DFT results

spinel ZnGa2O4 [Fd-3m] was studied in revPBE+D3, where its elastic stiffness coefficient c33 equals 238 GPa, its elastic stiffness coefficient c44 equals 107 GPa and its elastic stiffness coefficient c66 equals 107 GPa.
Ti4O7 [P-1] was studied in optB88-vdW, where its unit-cell parameter a equals 5.601 Å, its cell parameter along the b axis equals 6.916 Å, its unit-cell edge length c equals 7.140 Å, its unit-cell parameter α equals 64.26 degrees, its ∠(a, c) equals 71.31 degrees and its lattice angle γ equals 75.31 degrees. Experiment gives it a = 5.593 Å (X-ray diffraction, on the paper's own axes).